Simulation summary

Ruddlesden-Popper Sr3Cr2O7 by HSE06 hybrid DFT → calculated energy gap 0.00 eV
LuCo4In (F-43m) by r2SCAN meta-GGA → largest atomic magnetic moment 1.83 μB, μ0M 0.87 T, absolute value of the spin polarization at EF 57 %, magnetic energy difference ΔE = E_other − EFM (lowest-energy other order) 43 meV per magnetic atom; vs expt.: saturation moment per atom = 0.5717 μB (single crystal, 5 K, SQUID magnetometry)
CuAuAl2O4 (P-6m2) by r2SCAN meta-GGA → crystal density 7.46 g/cm^3, signed distance to the hull of all other phases (positive above) 77 meV atom⁻¹, cohesive energy Ec 5.42 eV per atom
BiHgO3 (R-3c) by r2SCAN meta-GGA → ΔHf -0.75 eV per atom
Y16Zr15SnO56 (R-3m) by HSE06 hybrid DFT → calculated energy gap 4.48 eV
Y3ReC3 (Cmcm), (001) face by r2SCAN meta-GGA → surface energy per unit area 1.22 J m-2
HgCd5O6 (C2/m), O_{i} by r2SCAN meta-GGA → interstitial oxygen binding energy -1.31 eV, effective volume of one added oxygen atom 15.4 Å³, net spin moment change of the simulation cell after inserting one oxygen atom 0.00 μB
β-As2Te3 (R-3m), Cl_{i} by the study of a defect (r2SCAN+rVV10, against HSE06's band edges) → defect formation energy (DFE) with EF at the center of the band gap, under defect-favoring growth conditions 1.33 eV, ΔEf of the interstitial (EF at mid-gap, μ of the pure element) 0.11 eV
4H-SiC (P63mc), (10-16) face by r2SCAN+rVV10 (remark: may be polar) → surface energy per unit area 3.70 J m-2; vs expt.: SiC (phase not stated): mean surface energy = 2.8 J/m² (ceramic)
Th2Cu2Sn (P4/mbm) by r2SCAN meta-GGA → shear modulus G 30 GPa, Young's modulus (Y) 82 GPa
Hf2Ti2N3 (C2/m), (31-1) surface by r2SCAN meta-GGA (remark: on (31−1), with the saddle 0.57 eV below the gas) → r2SCAN E_act for surface dissociation of H2O (gas-phase initial state) 0.00 eV
Mn3Fe2Ge3 (P63/mcm), double counting: fixed, kelvin: 600 by r2SCAN+DMFT at 600 K with a fixed double counting, paramagnetic → charge gap of the paramagnetic DMFT solution 0.0 eV, largest long-lived local moment along one axis in paramagnetic DMFT 2.95 μB, max. local √⟨m_z²⟩ (DMFT) 3.26 μB
CaSnTeO6 (P312), (0001) face by r2SCAN meta-GGA (remark: may be polar) → surface energy per unit area 2.11 J m-2
Pr12Ni6Bi (Im-3), face: (1 0 0) by r2SCAN+rVV10, with faces that a learned potential relaxed and DFT didn't → E_form of a 5 nm particle from MLFF-relaxed slabs not re-relaxed in DFT -0.044 eV per atom
EuOs2P2 (I4/mmm) by r2SCAN meta-GGA → ΔHf -0.79 eV per atom
tetragonal LiYF4 by r2SCAN, from the elastic constants → compressional wave speed in the polycrystal 5.75 km s⁻¹, shear-wave speed in the polycrystal 2.90 km s⁻¹, elastic Debye temperature 421 K
Mg3Zn12SnS16 (I-43m) by r2SCAN meta-GGA → volume per atom 20.9 A^3/atom
Ca4Ta6O19 (I23), Na_{i} by r2SCAN, against HSE06's band edges → donor ionisation energy (EC − ED) 0.13 eV, trap depth of the deepest defect level, relative to the nearest band edge 0.13 eV
ordered Mg0.75Cd0.25Te (P-4m2) by HSE06 hybrid DFT → calculated energy gap 2.77 eV; vs expt.: Mg0.75Cd0.25Te (alloy, F-43m): band gap = 2.8 eV (film)
Ag3InGa20S32 (I-42m) by HSE06 hybrid DFT → volume per atom 22.9 A^3/atom
AgCuZnSiTe4 (I-4) by HSE06 hybrid DFT → calculated minimum vertical gap between the valence and conduction bands 0.99 eV, calculated Eg^SOC 0.75 eV
HgIn4Se3 (Pmn21), (010) face by r2SCAN+rVV10 → E_vac − E_VBM 4.19 eV
PdGe64 (R-3m), S_{i} by r2SCAN meta-GGA (remark: with the framework broken) → interstitial sulfur binding energy -1.26 eV
Ru16AuSi15 (Fm-3m), (110) surface by r2SCAN meta-GGA → surface energy per unit area 1.70 J m-2